At the DFT-LDA level, chromium silver cadmium selenide (Cr4AgCdSe8) (F-43m) shows a calculated band gap of 0.0 eV.
According to DFT (PBEsol), infinite-layer NdNiO2 has a lattice constant a of 3.838 Å, a unit cell dimension c of 3.220 Å, a mass per unit volume of 8.225 g/cc and a mean nearest-neighbour (NN) spacing of 2.065 Å. Experimentally, it has a = 3.921, c = 3.281 Å (diffraction).
According to PET-MAD-S 1.6 (machine-learned potential), Au2GeSe3 (P31m) (remark: without LO-TO splitting) has a highest phonon wavenumber at q = 0 (without LO–TO splitting) of 219 1/cm.
At the HSE06+D3 level, CO2-I shows a mean atomic volume of 15 A^3/atom. In experiments on it, the volume is 14.82 Å³/atom (150 K, diffraction).